Simulation summary

Ba8W3Re2O24 in R-3m
functional: r2SCAN
formation energy: -2.69 eV/atom

Ca2ThO3 in P63/mmc, (10-12) surface
functional: r2SCAN
surface energy: 0.92 J/m2

Ca2P2O7·H2O in P21/c, #14
functional: r2SCAN
shear modulus: 30 GPa
Young's modulus: 74 GPa

ThV2Si2N (101) in P4/mmm, #123
functional: r2SCAN
surface energy: 1.78 J/m2

Mn2GaB2 (010) in Cmmm, #65
functional: r2SCAN
surface energy: 1.47 J/m2

half-Heusler TiRhSn
functional: r2SCAN
density: 7.72 g/cm³
energy above competing phases: 70 meV/atom
cohesive energy: 5.09 eV/atom
states at Fermi level: 0.88 per eV per atom

orthorhombic yttrium molybdate in Pbcn, #60
functional: r2SCAN
remark: with most of the surface rearranged
mean surface energy of the equilibrium shape: 0.48 J/m²
flatness of the equilibrium shape: 1.29
elongation of the equilibrium shape: 1.07
formation energy of a 5 nm particle: -2.634 eV per atom

Ti3SnC in Cmcm
functional: r2SCAN
shear modulus: 86 GPa
Young's modulus: 214 GPa

Ti5Ge4 in P63/mcm, #193, pH: 7
functional: a Pourbaix diagram (r²SCAN, with tabulated energies of ions and oxides)
driving force to decompose in water at pH 7 and 1.23 V: 6.83 eV per atom
share of its atoms other than O and H that dissolve or leave as gas at pH 7 and 1.23 V: 44 %
volume of the solids with oxygen that it turns into at pH 7 and 1.23 V, over its own: 1.1

Bi3OTe3 (10-12) in P63/m, #176
functional: r²SCAN+rVV10
surface energy: 0.36 J/m2

Ca7Ta16TeO48 in I4/mmm
functional: r²SCANh
volume: 13.0 Å³/atom

Sr2Bi in P4/nmm
functional: r2SCAN
magnetic moment: 0.00 μB/atom

HgZn6O7 in P21, #4
functional: DD-RSH-CAM with spin-orbit coupling
calculated band gap: 3.18 eV

Ni3AuN in Pm-3m, #221
functional: PBEsol
formation energy: -0.09 eV/atom

Ba4CuNiTi2O12 in C2/m, #12
functional: r2SCAN
bulk modulus: 113 GPa

BaLaZnFeO5 in P4mm, #99
functional: HSE06
magnetic moment: 0.00 μB/atom

LaBO3 in Pnma
functional: HSE06
calculated band gap: 6.67 eV

Ca9Y2O12 in C2/m, #12
functional: r²SCANh
volume: 14.4 Å³/atom

AgBe2AlTe4 in I-42m, #121
functional: r²SCAN+rVV10
volume: 26.2 Å³/atom

SnMo2O8 in P-31c
functional: HSE06
calculated least direct gap: 5.10 eV
calculated band gap with spin-orbit coupling: 5.06 eV

V4Ni12Cu3Zn (001) in P21/m, #11, no spin
functional: r2SCAN
work function: 4.93 eV

Ga17As15 in I-43m, #217
functional: r²SCAN+rVV10
bulk modulus: 72 GPa

V2MoO7 in Pa-3, #205
functional: r2SCAN
magnetic moment: 0.00 μB/atom

K5Bi4RhSe2S8 in R-3m, #166
functional: r²SCAN+rVV10
volume: 25.8 Å³/atom